Calculated properties

- monoclinic Cu2GeS3, -0.8% uniaxial strain along [001]: DFT-r2SCAN calculated Eg (direct) 0.454 eV [experiment: unstrained Cu2GeS3 (Cc): band gap 1.59 eV (exciton photoluminescence)]
- tetragonal Ac1 Ag1 Pb2 Se4 [I4/mmm]: DFT-r2SCAN formation energy per atom -1.1 eV atom⁻¹
- zincblende BeO, +2% biaxial strain in the (110) plane, other dimensions held: DFT-r2SCAN energy difference ΔE with respect to the unstrained lattice 8.794 meV/atom, average in-plane normal stress (+ tensile, − compressive) 10.46 GPa
- tetragonal ordered Sn0.125Si0.875 [I-42m]: DFT-r2SCAN D_calc 3.025 g/cm3, average nearest-neighbor distance 2.382 angstrom, lattice parameter along the a axis 5.577 angstrom, unit cell dimension c 11.13 angstrom, mean distance d_avg of the 4 nearest atoms from the Sn site 2.560 angstrom
- orthorhombic ordered In0.25Al0.5Ga0.25P0.75As0.25 [Amm2]: MACE-MPA-0+D3(BJ) (machine-learned potential) maximum zone-centre vibrational frequency of the computational cell 430.4 cm-1, ΔE_mix vs. Amm2 InGa3P3As and Amm2 InAl3P3As -2.791 meV/atom
- tetragonal Au2 In1 Sb2 Sn1 [P-4m2]: AM05 formation energy per atom -0.1 eV atom⁻¹
- monoclinic Hf1 K2 Li2 Se4 [C2/m]: r2SCAN+D3(BJ)-ATM (remark: doubtful) electron effective mass m* 0.46 mₑ
- monoclinic ordered PbSe0.75S1.25 [Cm]: DFT-r2SCAN D_calc 6.127 g/cm3, average nearest-neighbor distance 2.720 angstrom, lattice parameter along the a axis 13.32 angstrom, unit-cell parameter b 7.880 angstrom, unit cell dimension c 7.685 angstrom, β angle of the conventional unit cell 124.6 °